DFT results

crystal & symmetry & method & ΔH$_f$ [eV atom⁻¹] & experiment \\
\hline
NiSc & Cmcm, No. 63 & DFT-HSE06 & -0.49 & NiSc (Pm-3m): formation enthalpy = -89.3 kJ/mol, or -0.463 eV per atom (give or take 0.024, by direct synthesis calorimetry) \\
CoPt$_4$ & I4/m, No. 87 & MACE-MPA-0 (machine-learned potential) & -0.04 & - \\